DFT results

Calculations on Nb2TiSiC4 (P3m1) with PET-OMat-S (machine-learned potential) yield a volume of 13.2 Å³/atom.

Calculations on BaAgZn$_2$Ga (No. 44) (at a pressure of 2 GPa) with DFT-r2SCAN (remark: without LO-TO splitting) yield a highest zone-center phonon frequency of 182 cm-1.

Calculations on 1T-PdSe2 (P-3m1) (at 4 GPa) with PBEsol+DMFT yield a largest lasting moment of a d shell in the paramagnet of 0.032 μB, a largest instantaneous moment of a d shell of 0.942 μB and a mass enhancement of the quasiparticles of 1.032.

With HSE06+D3(BJ), we obtain for Nb$_2$SeS$_3$ (No. 8) (remark: doubtful: the cell and its end members may not have kept one structure) an energy of mixing from NbSe2 and NbS2 in the R3m structure of -7.261 meV/atom.

With AM05, we obtain for CaNiSi$_2$ (No. 194) a density of states within about 0.2 eV of the Fermi level of 0.317 states/eV per atom.

With DFT-PBEsol, we obtain for NbTiCN (No. 160) (at a pressure of 7.5 GPa) a lowest optical phonon at the zone centre (negative if imaginary) of 193.9 cm⁻¹.

With SG4, we obtain for LaCo$_2$B$_2$ (No. 139) a volume of 12.8 Å³/atom.

With DFT (LDA), we obtain for ScMg$_6$Y (No. 123) a lowest optical phonon at the zone centre (negative if imaginary) of 100.4 cm⁻¹.

With DFT-PBEsol, we obtain for Y$_4$AgAu$_3$Te$_2$ (No. 44) a formation energy of -0.87 eV/atom.

With DFT-PBEsol, we obtain for SrInP (No. 156) a volume of 27.6 Å³/atom.

With DFT-r2SCAN, we obtain for Pb$_3$ZnSe$_3$Te (No. 160) a mean electron effective mass of 0.24 m_e.

Calculations on Mg$_2$AlIn$_3$O$_8$ (No. 166) (in the Mg$_2$AlGa$_3$O$_8$ lattice) with DFT-HSE06 yield a computed smallest direct gap of 4.830 eV.

Calculations on beta-magnesium pyrophosphate (No. 12) with optB88-vdW yield a volume of 10.9 Å³/atom. As measured, Mg2P2O7 (C2/m) has a volume of 10.69 Å³/atom (diffraction).

Calculations on GeSnSe2 (P4/mmm) with DFT-PBEsol (remark: without LO-TO splitting) yield a highest zone-center phonon frequency of 122 cm-1.

Calculations on InSn2 (I4/mmm) with DFT-r2SCAN yield a formation energy of 0.15 eV/atom.

Calculations on Ge$_7$Si$_3$ (No. 44) with N12-SX yield a computed smallest direct gap of 1.108 eV.

Calculations on Ag5Cu (Pmmm) with PET-MAD-S 1.6 (machine-learned potential) yield a lowest optical phonon at the zone centre (negative if imaginary) of 49.53 cm⁻¹.

Calculations on MgPb$_3$SnS$_5$ (No. 160) (uniaxially strained by -3.6% along [0001]) with PBE0-1/3 yield a computed smallest direct gap of 1.490 eV, an energy relative to the unstrained cell of 6.749 meV/atom and a uniaxial stress, positive in tension of -2.386 GPa.

With WC, we obtain for zinc-blende aluminum arsenide (uniaxially strained by -1.5% along [110]) a computed band gap of 1.22 eV. Experimentally, unstrained AlAs (F-43m) has a band gap of 2.2 eV (0 K).

With PBEsol+DMFT, we obtain for Fe2Co (I4/mmm) (at 8 GPa) a largest lasting moment of a d shell in the paramagnet of 1.999 μB and a largest instantaneous moment of a d shell of 2.455 μB.

With DFT-HSE06, we obtain for NbOs$_3$ (No. 221) a computed band gap of 0.00 eV.

Calculations on HfNb$_2$C (No. 65) with DFT-r2SCAN yield a formation energy of -0.48 eV/atom.

Calculations on ZrMoN (No. 129) (uniaxially strained by +0.5% along [110]) with PET-OMat-S (machine-learned potential) yield an energy relative to the unstrained cell of 0.432 meV/atom and a uniaxial stress, positive in tension of 1.990 GPa.

With DFT (LDA), we obtain for SnSi$_3$ (No. 59) ((010) biaxial strain, ε = -0.75%) (remark: without LO-TO splitting) a highest zone-center phonon frequency of 498 cm-1.

With MACE-MPA-0 (machine-learned potential), we obtain for IrRu (No. 59) a volume of 14.2 Å³/atom.

Calculations on Ti2Pt2GeSi (R3m) (-2.25% uniaxial strain along [0001]) with GLLB-SC yield a computed band gap of 1.29 eV.

With DFT-PBEsol, we obtain for MgZn3Se4 (P-43m) a longitudinal speed of sound in a polycrystal of 4.397 km/s, a transverse speed of sound in a polycrystal of 2.235 km/s and an elastic Debye temperature of 261.0 K.

With DFT-PBEsol, we obtain for Zr$_2$OS (No. 194) a density of states within about 0.2 eV of the Fermi level of 0.366 states/eV per atom, a shear modulus (Hill average) of 88.59 GPa, a Young's modulus (Hill average) of 229.1 GPa, an elastic constant C11 of 264.9 GPa, an elastic constant C12 of 128.7 GPa and an elastic constant C13 of 147.4 GPa.

Calculations on BaCu2As2 (P4/nmm) with DFT-PBEsol (remark: without LO-TO splitting) yield a highest zone-center phonon frequency of 197 cm-1.

Calculations on CuSc$_2$AsS$_2$ (No. 119) with DFT (LDA) yield a formation energy of -1.15 eV/atom.

With DFT-HSE06, we obtain for Ti$_3$In$_3$Al$_2$ (No. 189) a volume of 18.4 Å³/atom.

With optB88-vdW, we obtain for Hf3S2Se3Te (P3m1) (-2.4% biaxial strain in the (0001) plane) a density of states within about 0.2 eV of the Fermi level of 0.177 states/eV per atom.